Computed values

Crystal	Symmetry	Functional	Remark	Result	measured
RhMn	Pm3̄m, cubic	SOGGA11	without LO-TO splitting	highest zone-center phonon frequency 205 cm⁻¹	-
Nb₃Pd	Pm3̄n, cubic	r2SCAN	-	volume 17.3 Å³ per atom	-
Cd₄SbAsBr₂	I4̄, tetragonal	HSE06	without LO-TO splitting	highest zone-center phonon frequency 232 cm⁻¹	-
LiTiPtTl	F4̄3m, cubic	HSE06	-	mean electron effective mass 2.06 electron masses	-
In₂GaAlSbAs₃	P1, triclinic	PBEsol	-	formation energy -0.22 eV per atom	-
HfTaV₂C₄	Cmmm, orthorhombic	HSE06	-	volume 10.3 Å³ per atom	-
Rb₂Na₂SeTe	P4mm, tetragonal	PBEsol	-	static dielectric constant 8.8	-
anti-NiAs-type NbN	-	PBEsol	-	elastic constant C13 182.1 GPa; elastic constant C33 660.8 GPa; elastic constant C44 213.1 GPa; Poisson's ratio (Hill average) 0.246; longitudinal speed of sound in a polycrystal 8.551 km/s; transverse speed of sound in a polycrystal 4.965 km/s	NbN (hexagonal epsilon-NbN, P63/mmc): Poisson's ratio 0.272 (ceramic, 300 K, ultrasonic interferometry), longitudinal speed of sound 8.77 km/s (ceramic, 300 K, ultrasonic interferometry), transverse speed of sound 4.91 km/s (ceramic, 300 K, ultrasonic interferometry)